Calculated properties

## Cd8Zn3PtTe12 (P1)
r2SCAN+rVV10 results
modulus of rigidity (G): 15 GPa
E: 40 GPa

## CdMn7O12 (Im-3), (110) surface
r2SCAN results
surface energy γ: 1.16 J m-2

## HfCoGa (P-62m), (30-32) surface
r2SCAN results
surface energy γ: 2.12 J m-2

## trigonal Y2ScN3 (P-3m1, #164)
r2SCAN results
volume per atom: 13.6 A^3/atom

## hexagonal ScFe3Si2 (P6/mmm, #191)
r2SCAN results
theoretical Eg: 0.00 eV

## Ba2In2O5 (P21/c)
HSE06 results
theoretical min. direct gap: 3.50 eV
theoretical energy gap including spin-orbit interaction: 3.39 eV
experimental value: Ba2In2O5 (Ima2): optical gap = 2.94 eV (at an unstated temperature, by diffuse reflectance spectroscopy, on a polycrystal)

## Zr3N2 (Immm), (100) surface
r2SCAN results
remark: on (100), nearest to Zr
dissociation barrier of adsorbed H2O (r2SCAN): 0.06 eV

## tetragonal Hf2SiAs3 (P-4m2, #115)
r2SCAN+rVV10 results
bulk modulus: 127 GPa

## tetragonal Rh5In7 (I4mm, #107)
r2SCAN results
net spin moment: 0.00 μB/atom

## Bi3AsS6 (P21/m)
r2SCAN results
volume per atom: 26.8 A^3/atom

## TbRuCu (Imma)
r2SCAN results
density ρ: 10.59 g/cm^3
energy above the convex hull of competing phases: -14 meV/atom
D(EF): 0.56 per eV per atom

## L21 Co2ZnGe
r2SCAN results
density ρ: 9.22 g/cm^3
energy above the convex hull of competing phases: 50 meV/atom
atomization energy per atom: 3.73 eV atom⁻¹
D(EF): 0.34 per eV per atom

## trigonal Bi2SbTe3 (P-3m1, #164)
r2SCAN+rVV10 results
volume per atom: 34.3 A^3/atom

## monoclinic MnGe2Se4 (Cm, #8)
r2SCAN+rVV10 results
volume per atom: 22.4 A^3/atom

## orthorhombic Lu3TaO7 (C2221, #20)
r2SCAN results
density ρ: 9.68 g/cm^3
energy above the convex hull of competing phases: 14 meV/atom
atomization energy per atom: 7.37 eV atom⁻¹

## NaCl-type RuH(311) surface
r2SCAN results
surface energy γ: 1.81 J m-2

## orthorhombic ZrTi3N4 (Cmmm, #65)
PBEsol results
density ρ: 6.06 g/cm^3
energy above the convex hull of competing phases: 49 meV/atom
D(EF): 0.41 per eV per atom

## orthorhombic ZrO2 (Pca21, #29), Mg at an interstitial site (Mg_i)
r2SCAN, against HSE06's band edges results
defect donor level below the conduction band edge: 0.62 eV
acceptor charge transition level referenced to the VBM: 4.88 eV
trap depth of the deepest defect level, relative to the nearest band edge: 0.93 eV

## tetragonal ThCu4Al8 (I4/mmm, #139)
r2SCAN results
density ρ: 5.83 g/cm^3
energy above the convex hull of competing phases: 13 meV/atom
atomization energy per atom: 4.17 eV atom⁻¹
D(EF): 0.36 per eV per atom

## monoclinic ReGe2 (C2/m, #12)
r2SCAN results
E_f: 0.03 eV atom⁻¹
experimental value: ReGe2 (phase not stated): formation enthalpy = -8.37 kJ/mol (vapor-tension measurements)

## tetragonal FeCu3Al4(104) surface (P4/mmm, #123)
r2SCAN results
r²SCAN adsorption energy of H2O: -0.43 eV
r²SCAN adsorption energy of NH3: -0.78 eV
r²SCAN relative adsorption energy ΔΔE_ads(H2O − NH3): 0.352 eV

## hexagonal MoS2 (P63/mmc, #194), Mo-site Nb (Nb_Mo)
the study of a defect (r2SCAN+rVV10, against HSE06's band edges) results
ΔHf of the defect at EF = E_VBM + Eg/2 in its most favorable growth limit: -0.33 eV

## Li3Ni2In3 (R3m)
r2SCAN results
bulk modulus: 73 GPa

## triclinic Y11PdF36 (P1, #1)
r2SCAN results
density ρ: 5.32 g/cm^3
energy above the convex hull of competing phases: 69 meV/atom
atomization energy per atom: 5.86 eV atom⁻¹